PtS2 (space group P-3m1), sheet, 2 monolayers; HSE06; ionization potential (IP): 5.96 eV
Cu2SnS3 (space group Cc), (010) surface, 11.4 Å film; PBEsol; ionization potential (IP): 4.95 eV; vs expt.: Cu2SnS3 (Cc): ionisation energy = 5.18 eV (powder, photoemission yield spectroscopy)
BiS2 (001) (space group C2/m), 22.0-Å-thick slab; PBE0@PBE; ionization potential (IP): 5.84 eV
HgTe (110) (space group F-43m), 9.2-Å-thick slab; PBE; ionization potential (IP): 4.52 eV; vs expt.: HgTe (F-43m): ionisation energy = 5.5 eV (photoelectric threshold)
Al4AsSb3 (space group Cm), (010) surface, 4.3 Å film; LDA; ionization potential (IP): 5.42 eV
Ge2SSe (space group Pmc21), sheet, 3 monolayers; LDA (remark: doubtful); ionization potential (IP): 4.69 eV; vs expt.: Ge2SSe (alloy, Pnma): ionisation energy = 5.6 eV (XPS)
diamond-cubic Ge (001), d_slab = 17.3 Å, hydrogen termination; PBE; ionization potential (IP): 4.51 eV
SnTiO4 (010) (space group Cmmm), 10.0-Å-thick slab; PBE; ionization potential (IP): 7.14 eV
CoLiF4 (010) (space group P21/c), 9.6-Å-thick slab; WC (remark: not the ground state); ionization potential (IP): 7.56 eV
CdMg4S5 (100) (space group I-4m2), 4.0-Å-thick slab; r2SCAN+rVV10; ionization potential (IP): 6.48 eV
tetragonal perovskite HfSrO3 (100), 5.7-Å-thick slab; PBEsol; ionization potential (IP): 5.36 eV
SrCeO3 (space group P3m1), (11-20) surface, 3.8 Å film; PBEsol; ionization potential (IP): 4.47 eV